hexagonal TaSiC<sub>2</sub> (space group P6<sub>3</sub>mc) (at a pressure of 6 GPa) was studied in PBE, where its V/N equals 12 Å^3/atom.
Within PET-MAD-S 1.6 (machine-learned potential), cubic CsAlO<sub>2</sub> (space group Fd-3m) is found to have a V/N of 17 Å^3/atom. In experiments on it, the volume is 16.60 Å³/atom (diffraction).
trigonal NaAuO<sub>2</sub> (space group P-3m1) was studied in MACE-MPA-0 (machine-learned potential), where its V/N equals 14 Å^3/atom.
Within PBE, tetragonal Fe<sub>2</sub>CoMn (space group P4/mmm) is found to have a V/N of 11 Å^3/atom.
Within LAK, rhombohedral SrAl<sub>2</sub>TiO<sub>6</sub> (space group R32) is found to have a V/N of 10 Å^3/atom.
Within PBE, hexagonal MoRu (space group P-6m2) (biaxial ε<sub>∥</sub> = -0.8%, (0001) plane) is found to have a V/N of 15 Å^3/atom.
Within PET-OMAD-S (machine-learned potential), orthorhombic MgAgCu (space group Imma) (-1% uniaxial strain parallel to [010]) is found to have a V/N of 16 Å^3/atom.
InI (space group Cmcm) was studied in LDA, where its V/N equals 34 Å^3/atom. As measured, it has a volume of 37.35 Å³/atom (diffraction).
orthorhombic PtPN<sub>3</sub> (space group Amm2) was studied in LDA (remark: doubtful: it relaxed to a cell whose proportions differ from the given one's by over 8%), where its V/N equals 14 Å^3/atom.
Mg2Cu (space group P6222) (+1% uniaxial strain along [1-100]) was studied in PBEsol, where its V/N equals 18 Å^3/atom. In the lab, unstrained Mg2Cu (Fddd) shows a volume of 18.22 Å³/atom (diffraction).
Zr2InC MAX phase (space group P63/mmc) (-1% uniaxial strain along [0001]) was studied in PBEsol, where its V/N equals 18 Å^3/atom.
monoclinic ordered InP<sub>0.375</sub>As<sub>0.625</sub> (space group P2) was studied in PBEsol, where its V/N equals 27 Å^3/atom.
Within GFN1-xTB (tight binding), In2AlGaN4 (space group Cm) (+1% biaxial strain in the (100) plane) is found to have a V/N of 15 Å^3/atom.
Zn4SSe3 (space group P-6m2) was studied in SCAN, where its V/N equals 23 Å^3/atom.
Within PBE, MgCd3Zn2O6 (space group P3m1) is found to have a V/N of 15 Å^3/atom.
monoclinic In<sub>2</sub>Al<sub>3</sub>BN<sub>6</sub> (space group Cm) was studied in SevenNet-0 (machine-learned potential), where its V/N equals 11 Å^3/atom.